Pd-Au-Al compound PdAuAl₄ [R3̄m, rhombohedral], at p = 2.5 GPa by DFT-PBE => volumetric strain -2.191 %
Al4 As3 P1 [Pmm2, orthorhombic], +1% (001) biaxial strain by GFN1-xTB (tight binding) => strain energy 1.101 meV per atom, ⟨σ∥⟩ (tension positive) 0.805 GPa
ZrNb2WN4 [Cm] by MACE-MPA-0 (machine-learned potential) => mean atomic volume 11.1 Å³/atom
C6 Ge1 Si5 [Cm, monoclinic], constrained to the PbSi₅C₆ lattice by GLLB-SC => mh* (harmonic average over directions) 0.462 m_e
Ge3Si [R3m] by DFT-PBE => formation energy from the elements 0.02 eV/atom
BiO₂ (bismuth dioxide) [I4₁/amd, tetragonal] by DFT-PBEsol => density of states N(E) averaged over approximately EF ± 0.4 eV 0.304 states/eV per atom, energy relative to the fluorite phase -32.30 meV per atom
lutetium lanthanum telluride (LuLaTe₆), nanosheet by DFT-PBE (remark: doubtful) => density of states N(E) averaged over approximately EF ± 0.2 eV 0.258 states/eV per atom
CdSrNF [R3m] by SevenNet-0 (machine-learned potential) (remark: doubtful: it relaxed to a cell whose proportions differ from the given one's by over 8%) => lowest zone-center optical phonon frequency (negative if imaginary) 81.06 cm-1
F1 Mn1 O4 Se1 [Pnma, orthorhombic] by PBE+U => mean atomic volume 13.9 Å³/atom
As1 P1 Sn1 Zn1 [Pmm2, orthorhombic], +0.5% [010] uniaxial strain by revPBE+D3(BJ) => mean atomic volume 23.4 Å³/atom
Pd-Pb compound PdPb₂ [I4/mcm, tetragonal], -1% (001) biaxial strain by DFT-PBEsol => mean atomic volume 22.6 Å³/atom; vs lab value: unstrained PdPb2 (I4/mcm): volume 22.95 Å³/atom (diffraction)
Ge7 Si1 [P3m1, trigonal], -1% (0001) biaxial strain by Tersoff (force field) => strain energy 2.642 meV per atom, ⟨σ∥⟩ (tension positive) -1.940 GPa
gallium aluminum arsenide (Ga₂AlAs₃) [Imm2, orthorhombic], +1.6% [010] uniaxial strain by HSE06@PBE => theoretical E_gap 1.25 eV
Ta3SbSe10 [Pm] by DFT-PBE => formation energy from the elements -0.36 eV/atom
Pb6 S1 Se3 Te2 [Pm, monoclinic], -3% [001] uniaxial strain by GFN1-xTB (tight binding) => strain energy 3.285 meV per atom, uniaxial tensile stress (negative in compression) -1.297 GPa
Au5 H1 I4 [I4/mmm, tetragonal] by DFT-PBEsol (remark: doubtful: it includes the strain energy of another functional's geometry) => formation energy from the elements 0.02 eV/atom
yttrium scandium indium nitride (YSc₂InN₄) [I4̄m2, tetragonal], -1.6% [110] uniaxial strain by DFT-PBEsol => mh* (harmonic average over directions) 0.351 m_e, strain energy 3.280 meV per atom, uniaxial tensile stress (negative in compression) -5.198 GPa
alpha-HAlO₂ by PBE0 => theoretical E_gap 8.45 eV
LuAlO₃ (LuAP) [Imma, orthorhombic] by WC => theoretical minimum vertical band gap 4.472 eV
CsRbSr2Cl6 [Amm2] by DFT-r2SCAN => distance from strontium to the furthest atom in its first coordination sphere 2.925 angstrom
elpasolite cesium sodium yttrium chloride, at p = 1 GPa by DFT-r2SCAN (remark: doubtful) => mh* (harmonic average over directions) 1.697 m_e
titanium molybdenum nitride (TiMoN₂) [P6₃/mmc, hexagonal], -3% (0001) biaxial strain, out-of-plane dimension fixed by AM05 => density of states N(E) averaged over approximately EF ± 0.2 eV 0.561 states/eV per atom
indium aluminum oxide (InAlO₃) [R32, rhombohedral], -1.5% (0001) biaxial strain by PET-MAD-S 1.6 (machine-learned potential) => mean atomic volume 10.3 Å³/atom
Au-Cu-In compound Au₂CuIn [P3m1, trigonal] by DFT-PBEsol => density 13.74 g/cm3, average nearest-neighbor distance 2.755 angstrom, cell parameter a 2.966 angstrom, c 27.23 angstrom, average of the 12 shortest interatomic distances from the Au site 2.890 angstrom
Al5 As1 P4 [R3m, rhombohedral] by GFN1-xTB (tight binding) => elastic tensor component C44 31.32 GPa
Al5AsSb4 [P4/mmm] by DFT (LDA) => density 5.661 g/cm3, average nearest-neighbor distance 2.948 angstrom, cell parameter a 3.378 angstrom, c 17.92 angstrom, average of the 14 shortest interatomic distances from the Al site 3.186 angstrom
Ga3AlP4 [Pmm2] by DFT-r2SCAN (remark: doubtful) => average electron effective mass 0.31 m_e
FeB [Pnma], +1% biaxial strain in the (010) plane by DFT-PBEsol => cell parameter a 5.373 angstrom, lattice parameter b 2.907 angstrom, c 3.998 angstrom, density 7.091 g/cm3, average nearest-neighbor distance 1.951 angstrom, min. Fe–1NN distance 2.118 angstrom; vs lab value: FeB (Pnma): a = 5.505 Å (powder XRD, on the paper's own axes); unstrained FeB (Pnma): density 6.75 g/cm³
scandium indium nitride (Sc₄InN₅) [Immm, orthorhombic], +1.6% (010) biaxial strain by DFT-PBE => mean atomic volume 12.0 Å³/atom
Ba-Zr-Pb compound BaZrPb₆ [P4/mmm, tetragonal] by PET-OMat-S (machine-learned potential) => elastic tensor component C44 18.88 GPa
W2NiAl5 [P4/mmm] by MACE-MPA-0 (machine-learned potential) => mean atomic volume 14.3 Å³/atom
zirconium chromium niobium nitride (ZrCr₂Nb₂N₅) [Imm2, orthorhombic] by DFT-r2SCAN (remark: not the ground state) => density of states N(E) averaged over approximately EF ± 0.2 eV 0.340 states/eV per atom, spin polarization near EF 1.56 %